Computed values

PET-OMat-S (machine-learned potential) predicts that Fe4As4TeSe3 (P1, no. 1) has a volume of 16.6 A^3/atom.
rVV10 predicts that Fe3Si (triiron silicide) (P6_3/mmc, no. 194) has a volume of 11.2 A^3/atom. When Fe3Si (Fm-3m) is measured, the volume is 11.34 Å³/atom (diffraction).
HSE06 hybrid DFT gives CsLiTiF6 (cesium lithium titanium fluoride) (P312, no. 149) a volume of 17.5 A^3/atom. Measurements on CsLiTiF6 (Pbcn) find a volume of 15.73 Å³/atom (295 K, diffraction).
SevenNet-l3i5 (machine-learned potential) predicts that Ti2CoCu (P4mm) (remark: doubtful: it relaxed to a cell whose proportions differ from the given one's by over 8%) has a volume of 13.9 A^3/atom.
BEEF-vdW gives the Nb-Co compound Nb3Co (Pm-3n, no. 223) a volume of 16.4 A^3/atom.
PET-MAD-S 1.6 (machine-learned potential) predicts that LiRaAgAs2 (lithium radium silver arsenide) (F222, no. 22) has a volume of 23.9 A^3/atom.
r²SCAN+D4 predicts that Li6UO6 (hexalithium uranate) (R-3m, no. 166) has a volume of 11.3 A^3/atom. In experiments on it, the volume is 11.35 Å³/atom (diffraction).
HSE06 hybrid DFT gives Sc2CoRuC4 (scandium cobalt ruthenium carbide) (P-4m2, no. 115) a volume of 10.7 A^3/atom.
GGA-PBEsol gives HgPo (P3121) a volume of 31.9 A^3/atom. Experiment gives HgPo (Fm-3m) a volume of 30.52 Å³/atom (diffraction).
rVV10 predicts that Pd2Se3 (Cmcm) has a volume of 23.5 A^3/atom.
r2SCAN meta-GGA predicts that the Nb-V-Ni compound Nb2VNi (Ama2, no. 40) has a volume of 15.0 A^3/atom.
EAM (force field) gives the Co-Pt compound Co4Pt3 (I4/mmm, no. 139) a volume of 12.6 A^3/atom.
rVV10 predicts that Pd4Se3S5 (P3m1) has a volume of 19.3 A^3/atom.
MACE-MPA-0 (machine-learned potential) predicts that TiSi3O8 (Immm, no. 71) has a volume of 8.7 A^3/atom.
GGA-PBEsol predicts that the Mg-Nb-Ir compound MgNb2Ir2 (P4/mbm, no. 127) has a volume of 17.0 A^3/atom.
HSE06 hybrid DFT predicts that Ba4SiGe7 (R3) has a volume of 27.5 A^3/atom.